DFT results

Compound  Space group  System  experiment  Functional  Remark  Result
Zn<sub>2</sub>GaIn  Pmma, orthorhombic  -  -  LDA  doubtful: it includes the strain energy of another functional's geometry  energy of formation 0.08 eV per atom
SrAcFeO4  I4mm  spins up-up-down  -  N12  -  net moment 0.21 μB per atom
Cs<sub>2</sub>AgBiBr<sub>6</sub> double perovskite  -  under biaxial strain of +3% in the (111) plane  unstrained Cs2AgBiBr6 (cubic double perovskite, Fm-3m): band gap = 2.3 eV (powder, UV-Vis absorption)  PBEsol+D3(BJ)  -  calculated band gap 0.95 eV
Mg<sub>3</sub>Pb<sub>4</sub>S<sub>7</sub>  R-3m, rhombohedral  +0.75% shear, axes [1-100] and [0001]  -  r2SCAN  -  energy relative to the unstrained cell 0.192 meV/atom; shear stress 0.355 GPa
Al2TaC2  Immm  -  -  PBEsol  -  volume 11.8 Å³ per atom
XeCl2  I4/mmm  -  -  HSE06+D3  doubtful: two programs disagree under rVV10  calculated band gap 4.70 eV
Sr2CoPt3Si4  P-4m2  -  -  r2SCAN  -  density 8.654 g/cm³; mean distance to the nearest neighbour 2.602 Å; lattice constant a 4.237 Å; lattice constant c 9.960 Å; mean distance from the Co site to its 4 nearest neighbours 2.429 Å
Pt<sub>5</sub>PdS<sub>12</sub>  C2/m, monoclinic  +0.8% [100] uniaxial strain  -  HSE06+D3(BJ)  -  mean electron mass 0.35 electron masses
Mg<sub>2</sub>Co<sub>2</sub>Ga<sub>3</sub>  C2/m, monoclinic  under biaxial strain of -1% in the (001) plane  -  PET-OMat-S (machine-learned potential)  -  energy relative to the unstrained cell 1.200 meV/atom; mean in-plane stress, positive in tension -1.228 GPa
LaAu5  P6/mmm  -  -  PBEsol  -  volume 20.5 Å³ per atom
TaFeNi<sub>2</sub>  P4/mmm, tetragonal  -  -  HSE06  doubtful: the cell isn't fully relaxed  elastic constant C44 116.3 GPa; largest spin moment on one atom 2.748 μB
TiPtO<sub>4</sub>  Immm, orthorhombic  -  -  SevenNet-l3i5 (machine-learned potential)  -  volume 11.1 Å³ per atom
MgAgScSe<sub>3</sub>  Cm, monoclinic  -  -  r2SCAN  -  mean electron mass 1.48 electron masses
Au<sub>2</sub>CuSn<sub>4</sub>  C2/m, monoclinic  biaxially strained by +4.5% in the (010) plane, cell otherwise fixed  -  PET-OMat-S (machine-learned potential)  -  energy relative to the unstrained cell 34.20 meV/atom; mean in-plane stress, positive in tension 4.402 GPa
Sr<sub>2</sub>ScPt<sub>4</sub>Ga<sub>3</sub>  P-4m2, tetragonal  -  -  PBEsol  -  lattice constant a 4.193 Å; lattice constant c 11.24 Å; density 10.16 g/cm³; mean distance to the nearest neighbour 2.703 Å
MgInB<sub>4</sub>  P6/mmm, hexagonal  -  -  RPA@r2SCAN  -  energy of formation 0.16 eV per atom
VCo3  Pm-3m  +1.6% biaxial strain in the (001) plane  unstrained VCo3 (P6/mmm): volume = 11.21 Å³/atom (diffraction)  PET-OMat-S (machine-learned potential)  -  volume 11.0 Å³ per atom
Y<sub>3</sub>Hg<sub>4</sub>Al<sub>2</sub>  C2/m, monoclinic  fixed Y<sub>3</sub>Zn<sub>4</sub>Al<sub>2</sub> cell  -  MS0  -  calculated band gap 0.00 eV
tetragonal CsO<sub>2</sub>  -  -  -  r2SCAN  -  lowest optical phonon at the zone centre (negative if imaginary) 135.5 cm⁻¹
V<sub>2</sub>CO  P6<sub>3</sub>/mmc, hexagonal  +3.6% shear, axes [0001] and [1-100]  -  WC  -  density of states within about 0.2 eV of the Fermi level 0.613 states/eV per atom
TiCo<sub>2</sub>PtAl<sub>2</sub>  Amm2, orthorhombic  -  -  PET-OMat-S (machine-learned potential)  -  shear modulus (Hill average) 60.84 GPa; Young's modulus (Hill average) 162.2 GPa; Poisson's ratio (Hill average) 0.333; longitudinal speed of sound in a polycrystal 5.314 km/s; transverse speed of sound in a polycrystal 2.659 km/s; elastic Debye temperature 374.4 K
HfPdCuIn  F-43m, cubic  -  -  HSE06  -  density of states within about 0.2 eV of the Fermi level 0.258 states/eV per atom; mean Fermi velocity 6.830 10⁵ m/s
A15 V<sub>3</sub>Au  -  -  -  HSEsol  -  density of states within about 0.2 eV of the Fermi level 0.623 states/eV per atom
Hf5Os4Co  P4/mmm  -3% biaxial strain in the (001) plane  -  SevenNet-l3i5 (machine-learned potential)  -  energy relative to the unstrained cell 18.37 meV/atom; mean in-plane stress, positive in tension -6.027 GPa